Calculated properties

formula  space group  system  experimental value  theory  remark  result
SrCdSnH$_{2}$  P3m1  -  -  DFT (r2SCAN)  without LO-TO splitting  top zone-centre optical mode 1388 1/cm
B3NP2  Imm2  (100) surface, 6.0 Å film  -  vdW-DF-cx  -  VBM depth below vacuum 5.62 eV
ordered Al$_{0.75}$Ga$_{0.25}$As  P$\bar{4}$3m  -  -  MACE-MPA-0 (machine-learned potential)  -  bulk modulus K 79 GPa
(11$\bar{2}$0)-oriented O3-type sodium chromium disulfide surface  -  d$_{slab}$ = 3.5 Å  -  DFT (r2SCAN)  -  surface energy 0.68 J m⁻²
(001)-oriented strontium disilicide surface  P4$_{3}$32  d$_{slab}$ = 8.1 Å  -  DFT (r2SCAN)  -  mean NN distance 2.596 Å; vertical distance between the film's topmost and bottommost nuclei 6.892 Å; shortest nearest-neighbor distance 2.309 Å
SrPtSb  P-6m2  Sn substituting for Sb, under +0.75% of biaxial strain in the (0001) plane (on the ordered crystal's own axes), 25% Sn  -  DFT (r2SCAN)  -  density of electronic states g(E) within roughly 0.4 eV on either side of the Fermi level 0.472 states/eV per atom
(11$\bar{2}$0)-oriented ordered GaP$_{0.5}$As$_{0.5}$ surface  P3m1  d$_{slab}$ = 3.9 Å  -  PBE+D4  -  electron affinity 3.66 eV
CsCl-type NiMn  -  -  volume 13.23 Å³/atom (diffraction)  DFT (PBEsol)  -  V/N 11.8 A^3/atom
HfSSe  P3m1  two-dimensional structure, 5-layer  -  DFT (LDA)  -  calculated VBM–CBM gap 0.41 eV
InBP$_{2}$  R3m  Pb substituting for In (Pb$_{\mathrm{In}}$), site fraction 1/7  -  DFT (PBEsol)  -  substitutional energy 1.45 eV
ordered HfTe$_{1.5}$S$_{1.5}$  -  two-dimensional structure  -  DFT (r2SCAN)  doubtful: this method may have relaxed the cell to another structure than the given one  density of electronic states g(E) within roughly 0.4 eV on either side of the Fermi level 0.086 states/eV per atom
LiNiO2  C2/m  (100) surface, 9.6 Å film  -  DFT (PBE)  -  net spin moment 0.26 Bohr magnetons per atom
lithium zinc antimonide  Pmmn  Cd substituting for Li (Cd$_{\mathrm{Li}}$), biaxial ε$_{∥}$ = +0.5% on (100), doping level 1/8  -  DFT (PBE)  -  a-axis lattice constant 4.386 Å; b 4.329 Å; c-axis lattice parameter 6.815 Å; average nearest-neighbor distance at the 9-coordinate dopant site 3.164 Å; volume change per atom 2.035 %
Zn2PBr  R3m  sheet, 1 layer  -  PBE+D3(BJ)  doubtful  electron affinity 3.89 eV
Ge3Si7  C2  Sn substituting for Ge (site 1 of 2), 1 in 9  -  PET-MAD-S 1.6 (machine-learned potential)  -  substitutional energy 0.54 eV
CsGaTe$_{2}$  C2/c  neutral Li in an interstitial position (Li$_{\mathrm{i}}$), 32-atom supercell, referenced to the pure elements  -  RPBE  doubtful: it includes the strain energy of another functional's geometry  E$_{form}$ 0.39 eV
CuGaS2  R-3m  -  -  DFT (LDA)  -  density of electronic states g(E) within roughly 0.4 eV on either side of the Fermi level 0.374 states/eV per atom
Pt$_{3}$S$_{2}$Se$_{4}$  C2/m  -  -  DFT (PBEsol)  doubtful  density of electronic states g(E) within roughly 0.4 eV on either side of the Fermi level 0.223 states/eV per atom
Si3CGe2  Cm  -  -  GFN1-xTB (tight binding)  -  density of electronic states g(E) within roughly 0.4 eV on either side of the Fermi level 0.052 states/eV per atom
ordered Ge$_{0.5}$SiSn$_{0.5}$C  Cm  -  -  r2SCAN+rVV10  -  calculated VBM–CBM gap 0.00 eV
ordered PtSi$_{0.25}$Ge$_{0.75}$  Pm  -  -  PET-OMat-S (machine-learned potential)  -  V/N 16.4 A^3/atom
Li2ZrN2  P-3m1  (10-11) surface, 5.0 Å film  -  DFT (r2SCAN)  -  electron affinity 0.99 eV
HfTi3O8  Immm  -  -  DFT (PBEsol)  -  orientationally averaged electronic relative permittivity ε$_{r}$,∞ 7.039; isotropically averaged refractive index n(λ → ∞) 2.653
(11$\bar{2}$0)-oriented LaY surface  P3m1  d$_{slab}$ = 3.7 Å  -  vdW-DF2  -  work function φ 2.08 eV
TiMo$_{3}$CN$_{3}$  P3m1  -  -  DFT (PBEsol)  -  density of electronic states g(E) within roughly 0.4 eV on either side of the Fermi level 0.500 states/eV per atom
In$_{4}$GaAlAs$_{2}$P$_{4}$  Cm  -  -  DFT (PBE)  -  electron effective mass m* 0.04 m0
InAl$_{5}$  C2/m  neutral missing Al atom (V$_{\mathrm{Al}}$) (site 1 of 3), 36-atom cell, In-rich growth conditions  -  DFT (PBE)  doubtful  E$_{form}$ 0.30 eV
Cd$_{3}$Zn$_{3}$S$_{4}$Se$_{2}$  P3m1  neutral missing Zn atom (V$_{\mathrm{Zn}}$) (site 3 of 3), 36-atom supercell  -  DFT (PBEsol)  -  average outward displacement of the defect's nearest neighbors -0.108 Å; maximum host-atom displacement Δr$_{max}$ 0.246 Å
(100)-oriented ordered NiGe$_{0.5}$Si$_{0.5}$ surface  Pmn2$_{1}$  d$_{slab}$ = 6.8 Å  -  DFT (PBE)  -  work function φ 4.59 eV
Ga$_{4}$N$_{3}$P  P3m1  neutral Ga antisite on the P site (Ga$_{\mathrm{P}}$), 32-atom supercell, referenced to the pure elements  -  DFT (PBE)  -  E$_{form}$ 1.01 eV
InAuCuSb  P3m1  -  -  PET-OMat-S (machine-learned potential)  -  heat of formation -0.10 eV/atom
Cs2NaBr3  P-3m1  -  -  DFT (PBEsol)  -  calculated minimum vertical band gap 3.996 eV